Calculated properties

LiP (lithium monophosphide) (P21/c, No. 14) by DFT-r2SCAN => volumetric mass density 2.01 g/cm³, formation energy with respect to competing phases -8 meV per atom, cohesive energy of the solid 3.09 eV/atom; vs measured: density 2.022 g/cm³ (LiAs type, single crystal, X-ray density, X-ray diffraction)
BaTa2O6 (barium metatantalate) (P-31m, No. 162) by PBE0 => atomic volume 16 Å³ per atom
CrLi2Cl2F2 (Fdd2, No. 43) by r2SCAN+U => max. AM spin splitting 0.16 eV, mean altermagnetic spin-splitting energy ⟨ΔE⟩ 0.053 eV, altermagnetic (AM) stabilisation energy ΔE = min(E_non-AM) − min(E_AM) 2.5 meV per magnetic atom
Fe2VB (Fm-3m, No. 225) by DFT-PBE => magnetic moment per atom 0.0 μ_B/atom
SrLa2Pt3Bi4 (I-42d) by DFT-r2SCAN => volumetric mass density 10.96 g/cm³, formation energy with respect to competing phases 60 meV per atom, cohesive energy of the solid 4.50 eV/atom, DOS at the Fermi level 0.99 per eV per atom
Zr2N (P42/mnm, No. 136) by DFT-r2SCAN => atomic volume 16 Å³ per atom
AlMg2LiF8 (P312, No. 149), gap: HSE06, wavelength: 200, thickness: 500 by r2SCAN with independent particles and HSE06's gap, where absorption reaches 1 per μm => E(α = 1 μm⁻¹) 10.12 eV
AlV4 (I4/mmm, No. 139), NM calculation by DFT-r2SCAN => bulk modulus K 173 GPa
Mn3ZnO4 (P63mc, No. 186) by r2SCAN+U => magnetic moment per atom 0.0 μ_B/atom
manganese metagermanate ilmenite by r2SCAN+U => atomic volume 10 Å³ per atom; vs measured: MnGeO3 (Pbca): volume 12.20 Å³/atom (diffraction)
Ru2Sr2Ba2O9 (P321, No. 150) by DFT-r2SCAN => atomic volume 15 Å³ per atom
ZnLi2B2O5 (C2221, No. 20) by DFT-r2SCAN => magnetic moment per atom 0.0 μ_B/atom
TiFe3O6 (P1, No. 1) by r2SCAN+U => atomic volume 11 Å³ per atom
BeSiO3 (P21, No. 4) by a learned potential, on a structure that the potential relaxed and DFT didn't => volume of the MLFF-optimized structure without DFT optimization 9.52 Å³ per atom, MLIP formation energy (MLIP-relaxed structure, no DFT relaxation) -3.085 eV/atom, MLIP energy above competing phases (MLIP-relaxed structure, no DFT relaxation) 99 meV per atom
GdB2 (C2/m) by DFT-r2SCAN => heat of formation -0.5 eV/atom
NaBF4 (sodium fluoroborate) (P6422, No. 181) by DFT-PBE => volumetric mass density 2.07 g/cm³, formation energy with respect to competing phases -168 meV per atom, cohesive energy of the solid 4.94 eV/atom; vs measured: NaBF4 (orthorhombic, Cmcm): density 2.47 g/cm³
MnCr3O6 (Ibca) by DFT-r2SCAN => atomic volume 10 Å³ per atom
Cr2MnO6 (P42/mnm, No. 136), transition: Curie by r2SCAN linear response => magnon band width W_mag (linear-response method) 347 meV
BaSrTiO4 (C2/m) by DFT-r2SCAN => r2SCAN electronic dielectric constant 3.57
HfTa4C5 (tetratantalum hafnium pentacarbide) (P63/mmc, No. 194) by DFT-PBE => calculated electronic band gap 0.0 eV
Zr2N2Te (I4/mmm), compare: structure by PBE against the same structure => ΔE_PBE relative to the trial's reported lower-energy structure 75 meV per atom
LiFeRh2 (Fm-3m) by DFT-PBE => maximum local magnetic moment 3.06 μB, saturation magnetisation μ_0M_s 0.00 T, magnitude of the spin polarisation of the Fermi-level density of states 0.0 %, energy of the lowest non-ferromagnetic order relative to the ferromagnetic state -64 meV per magnetic atom
Co3La2Ge5 (Ibam, No. 72) by DFT-PBE => bulk modulus K 107 GPa
NpO5C (Imm2, No. 44) by r2SCAN+rVV10 => calculated minimum direct energy gap 0.97 eV
MgLa2 (I4/mmm, No. 139) by DFT-PBE => maximum local magnetic moment 0.12 μB, saturation magnetisation μ_0M_s 0.05 T, magnitude of the spin polarisation of the Fermi-level density of states 8 %, energy of the lowest non-ferromagnetic order relative to the ferromagnetic state 2 meV per magnetic atom
Re2VLiO6 (R3, No. 146) by r2SCAN+U => atomic volume 10 Å³ per atom
CrSrO2 (P4/mmm, No. 123) by r2SCAN+U+rVV10 => atomic volume 13 Å³ per atom
KF3 (Im-3, No. 204) by DFT-PBE => maximum local magnetic moment 0.62 μB, saturation magnetisation μ_0M_s 0.26 T, magnitude of the spin polarisation of the Fermi-level density of states 100 %, energy of the lowest non-ferromagnetic order relative to the ferromagnetic state 0.0 meV per magnetic atom
AgCsO2 (Cmcm, No. 63) by DFT-r2SCAN => O2 release energy 0.92 eV per molecule, mass loss as O2 in the first decomposition step 5.9 %
Li3BeO5P (Pna21, No. 33) by DFT-r2SCAN => magnetic moment per atom 0.0 μ_B/atom
Fe4LuSi2 (Cmmm, No. 65) by DFT-r2SCAN => heat of formation -0.3 eV/atom
CoMoB (Pnma, No. 62) by r2SCAN+rVV10 => average energy of the filled Co d states -2.40 eV